Calculated properties

Crystal & Space group & Case & Functional & Computed smallest direct gap [eV] & observed \\
\hline
SrAs$_2$O$_6$ & P$\bar{3}$1m, no. 162 & - & PBE0@PBE & 6.386 & - \\
NaI & Fm-3m & - & GW (G0W0 from PBE) & 5.845 & band gap = 5.8 eV \\
rutile SnO2 & P42/mnm & at 6 GPa & DFT (PBEsol) & 1.146 & SnO2 (P42/mnm) at ambient pressure: band gap = 3.6 eV (300 K, optical) \\
zinc selenide & - & +2% strain along the [001] axis, no transverse cell relaxation & DFT (PBEsol) & 1.128 & unstrained ZnSe (F-43m): band gap = 2.7 eV (bulk) \\
Ca3NSb & Pm-3m & -1% biaxial strain in the (111) plane & PBE0@PBE & 1.934 & - \\
beta-cristobalite silica & I$\bar{4}$2d, no. 122 & under biaxial strain of -1.5% in the (001) plane & GLLB-SC & 10.38 & unstrained SiO2 (P42/mnm): optical gap = 8.75 eV (single crystal, 290 K, optical absorption threshold) \\
K$_4$ZnP$_2$ & R$\bar{3}$m, no. 166 & - & HSE06@PBE & 1.759 & - \\
rhombohedral LaAlO3 & R-3c & - & r2SCAN meta-GGA & 4.459 & band gap = 5.6 eV (single crystal, optical measurement) \\
KNa$_2$CuO$_2$ & I4mm, no. 107 & - & GLLB-SC & 4.442 & - \\
wurtzite AlN & P63mc & - & DFT-LDA & 4.583 & band gap = 6.2 eV (2H, direct) \\
zinc germanium nitride & R$\bar{3}$m, no. 166 & under biaxial strain of -2.4% in the (0001) plane & PBEsol+D3 & 1.234 & unstrained ZnGeN2 (Pna21): band gap = 3.3 eV (approximate value) \\
LiTlO$_2$ & I4$_1$/amd, no. 141 & - & HSE06 hybrid DFT & 2.495 & - \\
CaMg2N2 & P-3m1 & - & GW (G0W0 from PBE) & 3.180 & band gap = 3.2 eV (trigonal P-3m1, powder, 300 K, diffuse reflectance) \\
InGaN2 & R3m & +1% uniaxial strain along [0001] & GW (G0W0 from PBE) & 0.765 & In0.5Ga0.5N (alloy, wurtzite, P63mc): band gap = 1.75 eV (film, 295 K, optical absorption) \\
InBN$_2$ & P$\bar{4}$m2, no. 115 & under biaxial strain of +0.5% in the (001) plane & DFT (PBE) & 0.687 & - \\
NaTlO$_2$ & R$\bar{3}$m, no. 166 & under biaxial strain of -2% in the (0001) plane & GLLB-SC & 2.291 & - \\
antifluorite potassium telluride & - & under biaxial strain of +1% in the (001) plane & HSE06 hybrid DFT & 2.921 & - \\
B3 aluminum phosphide & - & under uniaxial strain of +2% in the [001] direction & DFT (PBEsol) & 3.048 & unstrained AlP (cubic, F-43m): smallest direct gap = 3.6 eV (4.2 K, at Γ point) \\
wurtzite zinc sulfide & - & - & GW (G0W0 from PBEsol) & 3.409 & band gap = 3.91 eV (2H, 2 K, gap at Gamma) \\
antifluorite potassium sulfide & - & 4 GPa & HSE06@PBE & 4.197 & - \\
wurtzite germanium carbide & P6$_3$mc, no. 186 & 3 GPa & GW (G0W0 from PBEsol) & 3.975 & - \\
ZrSiC$_2$ & R3m, no. 160 & - & r2SCAN meta-GGA & 1.277 & - \\
SrBr2 & Fm-3m & on the lattice of SrCl2 & GW (G0W0 from LDA) & 6.190 & - \\
C & Fd-3m & at 8 GPa & DFT (PBEsol) & 5.616 & C (diamond, Fd-3m) at ambient pressure: smallest direct gap = 7.3 eV \\
pyrite-type magnesium ditelluride & Pa$\bar{3}$, no. 205 & - & DFT (PBEsol) & 1.006 & - \\
cubic cesium germanium bromide & - & - & PBE+D3(BJ)+SOC & 0.217 & - \\
3C-SiC & F-43m & -3.6% biaxial strain in the (001) plane, other dimensions held & DFT (PBEsol) & 4.494 & unstrained SiC (3C, F-43m): smallest direct gap = 6.0 eV (298 K) \\
NaCl-type strontium selenide & - & under uniaxial strain of -0.8% in the [110] direction & PBE0@PBE & 4.380 & unstrained SrSe (NaCl type, Fm-3m): smallest direct gap = 4.47 eV (single crystal, 2 K, direct gap at X point) \\
PbFBr & P4/nmm & - & rSCAN & 2.958 & - \\
ScGaN2 & R-3m & - & r2SCAN meta-GGA & 3.379 & - \\
zinc-blende beryllium sulfide & F$\bar{4}$3m, no. 216 & - & GW (G0W0 from PBE) & 7.234 & - \\
BN & P-6m2 & -2% biaxial strain in the (0001) plane & GW (G0W0 from PBE) & 6.344 & BN (hexagonal (layered), P63/mmc): smallest direct gap = 6.42 eV (film, 300 K, photocurrent excitation spectroscopy) \\